Computed values

| Formula | Space group | measured | Theory | Result |
|---|---|---|---|---|
| SmSI | P21/c | SmSI (rhombohedral, R-3m): density = 5.25 g/cm³ (direct density measurement) | PBE | density 5.65 g/cm³; energy above competing phases 47 meV/atom |
| Co₂ZnAl₄ | I4/mmm, No. 139 | - | r2SCAN | volume 13.7 Å³/atom |
| CaCu5-type GdCo₅ | - | volume = 14.12 Å³/atom (diffraction) | PBE | volume 13.9 Å³/atom |
| ScRh₂Cu | Fm3̄m, No. 225 | - | r2SCAN | energy of formation -0.51 eV/atom |